Simulation summary

CuLu₂Se₃Cl in P3m1, No. 156
functional: r2SCAN+rVV10
computed electronic band gap: 0.64 eV

HfBi₂O₄F₂ in I4/mmm, No. 139
functional: HSE06
net spin moment: 0.00 μ_B/atom

GaNi₂Ge in P2₁, No. 4
functional: r²SCAN
shear modulus: 54 GPa
elastic modulus (E): 146 GPa

Ba2Zr3Ti2O9 in P4/mmm
functional: r²SCAN
net spin moment: 0.00 μ_B/atom

Er₂O₂Se in P3̄m1, No. 164
functional: HSE06
remark: 4f levels left out
computed electronic band gap: 3.13 eV

Ag₃RbCs₂P₂ in R3̄m, No. 166
functional: r²SCAN
net spin moment: 0.00 μ_B/atom

CsAsF₆ in R3̄m, No. 166
functional: r²SCAN
mean atomic volume: 17.5 Å3/atom

Ag₂SeO₄ in Fddd, No. 70
functional: HSE06
mean atomic volume: 15.3 Å3/atom
lab value: volume = 14.60 Å³/atom (diffraction)

AuPdHf in P4/nmm, No. 129
functional: r²SCAN
ρ_calc: 15.18 g/cm³
E_coh: 5.42 eV per atom
Fermi-level density of states: 0.31 per eV per atom

Co₂Mg₅O₇ in C2/m, No. 12
functional: r2SCAN+U
computed electronic band gap: 3.29 eV

SnAg₂Te₂ in P3̄m1, No. 164
functional: a fit to the RPA's screening (on r2SCAN's bands)
screening parameter μ: 1.22 Å⁻¹

Pb₂Rb₂S₃ in C2/c, No. 15
functional: r2SCAN+rVV10
shear modulus: 6 GPa
elastic modulus (E): 15 GPa

CdNa₂Se₂ in Cc, No. 9
functional: HSE06
net spin moment: 0.00 μ_B/atom

RbMgSb in P4/nmm
functional: HSE06
computed smallest direct gap: 1.69 eV

antifluorite K₂O
functional: r2SCAN+rVV10
ρ_calc: 2.48 g/cm³
energy above the convex hull of competing phases: -214 meV/atom
E_coh: 2.78 eV per atom
lab value: density = 2.3 g/cm³ (cubic), cohesive energy = 2.72 eV per atom (heats of formation)

ScRbSiO₄ in I4̄, No. 82
functional: r²SCAN
E_f: -3.10 eV per atom

BiLaBa₂O₆ in C2/m, No. 12
functional: r2SCANh
E_f: -2.59 eV per atom

Au₃Gd₃Sb₄ in I4̄3d, No. 220
functional: r2SCAN+rVV10
mean atomic volume: 24.3 Å3/atom

BiBaRb in P6₃/mmc, No. 194
functional: HSE06
computed electronic band gap: 0.50 eV

BeBaGe₂S₆ in P1, No. 1
functional: r2SCAN, on the structure from r2SCANh, of the electrons alone, at long wavelengths
n_r2SCAN: 2.323
r2SCAN birefringence: 0.100

Co₂MnH₃ in Pnma, No. 62
functional: r²SCAN
largest atom-resolved magnetic moment: 2.90 μ_B
J_s: 1.78 T
abs((N_↑ − N_↓)/(N_↑ + N_↓)) at E_F: 10 %
E(lowest non-FM order) − E(FM): 40.1 meV per magnetic atom

FeCuF₄ in P2₁/c, No. 14
functional: r2SCAN+U
ρ_calc: 4.94 g/cm³
energy above the convex hull of competing phases: 57 meV/atom

TaCsS₃ in P6₃mc, No. 186
functional: GGA-PBE
E_f: -1.17 eV per atom

δ-AlO₂H in Pmn2₁, No. 31
functional: r²SCAN
bulk modulus B: 172 GPa
lab value: bulk modulus = 162.9 GPa (single crystal, Brillouin scattering)